First-principles data

When the CsTlF2(010) surface [C2/m] (8.3 Å film) is calculated with HSE12s, the ionization energy is 5.9 eV.
We ran HISS on Ca2SiGeO6 [Fm-3m] and found that its bulk modulus is 242 GPa.
When the FeAl6Si2(10-10) surface [P-62m] (5.8 Å film) is calculated with hybrid DFT (HSE06), the density of states within about 0.2 eV of the Fermi level is 0.210 states/eV per atom, the spin polarisation near the Fermi level is 39.36 % and the largest spin moment on one atom is 2.168 μB.
When the La2NiGaSi2(100) surface [Imm2] (8.3 Å film) is calculated with DFT (PBEsol), the density of states within about 0.2 eV of the Fermi level is 0.720 states/eV per atom.
We ran TM on the point defect V_Ir (q = 0) in LaIrIn4 [Pmma] (24-atom cell) (remark: doubtful: the average over energy may be far from the value at the Fermi level itself, and can even change the other way) and found that its density of states within about 0.4 eV of the Fermi level is 0.432 states/eV per atom.
When the point defect Mg_Zn in CaPtZnAl2 [I4mm] (1 in 9) is calculated with optPBE-vdW (remark: doubtful: it includes the strain energy of another functional's geometry), the substitution energy is 0.7 eV.
When the point defect V_Al (q = 0) (site 2 of 3) in ordered Ga0.5Al0.5As [P3m1] (36-atom cell, from the pure elements) is calculated with DFT (PBEsol) (remark: doubtful), the defect formation energy is 3.7 eV.
Measurements on YVO3 (Pnma) find an ordered moment of 1.72 μB (low-temperature perovskite phase (below 75 K), single crystal, for V, neutron diffraction magnetic refinement). We ran r2SCAN+rVV10 on YVO3 [Pnma] and found that its largest spin moment on one atom is 1.499 μB.
When the Na5InO4(010) surface [Pmmn] (3.8 Å film) is calculated with hybrid DFT (HSE06), the calculated band gap is 2.0 eV.
When the point defect Na_Ca (site 1 of 3) in SrCa5O6 [C2/m] (1 in 15) is calculated with DFT (r2SCAN), the substitution energy is 4.8 eV.
We ran TM on ScMnPt2 [I4/mmm] and found that its density of states within about 0.2 eV of the Fermi level is 0.438 states/eV per atom, its mean Fermi velocity is 4.929 10⁵ m/s, its spin polarisation near the Fermi level is -37.12 % and its largest spin moment on one atom is 3.900 μB.
When a (110)-oriented slab of CuAu5Sn4 (about 12 Å thick) is calculated with vdW-DF2, the work function is 4.6 eV.
We ran DFT (PBEsol) on a free-standing 2D crystal of Ge8SeS3Te4 (remark: doubtful) and found that its ionization energy is 4.2 eV.
We ran DFT (r2SCAN) on the point defect Mn_Ta in B-Ta2O5 [C2/c] (1 in 8) and found that its lattice constant a is 12.72 Å, its lattice constant b is 4.839 Å, its lattice constant c is 5.479 Å, its mean distance from the doped site to its 6 nearest neighbours is 1.894 Å and its change in volume per atom is -2.217 %.
We ran DFT (PBEsol) on the point defect Co_Cu (next to 6 Cu, 3 Ni and 3 Pt) in PtNi2Cu4 [R3m] (25% Co) and found that its density of states within about 0.4 eV of the Fermi level is 0.882 states/eV per atom and its largest spin moment on one atom is 1.793 μB.
We ran DFT (PBEsol) on NaYSSe [R3m] and found that its bulk modulus is 45 GPa.
We ran MACE-MPA-0 (machine-learned potential) on TiP4 [C2/c] and found that its elastic Debye temperature is 504.7 K.
When Ag4Al3 [Cm] is calculated with r2SCAN+D3(BJ), the calculated band gap is 0.0 eV.
We ran hybrid DFT (HSE06) on Sc5Ru4Ga [P4/mmm] (remark: doubtful: it includes the strain energy of another functional's geometry) and found that its energy of formation is -0.8 eV/atom.
When a neutral Mg-on-Ga antisite in Mg2Ga3AlO8 [R3m] (28-atom cell, from the pure elements) is calculated with r2SCAN+rVV10, the defect formation energy is 0.8 eV.
We ran DFT-LDA on the stannite Cu2HgSiTe4(100) surface (15.2 Å film) (remark: doubtful: it includes the strain energy of another functional's geometry) and found that its surface energy is 0.9 J/m2.
When the Mn5Ga6(001) surface [Immm] (11.8 Å film) is calculated with DFT (r2SCAN), the net moment is 1.6 μB/atom.
When the Sc2Se(10-10) surface [P6_3/mmc] (9.2 Å film) is calculated with SOGGA (remark: doubtful: it includes the strain energy of another functional's geometry), the surface energy is 1.3 J/m2.
When the (001) surface of Ti3SiC [Pnma] (17.6 Å film) is calculated with N12, the density of states within about 0.2 eV of the Fermi level is 0.815 states/eV per atom.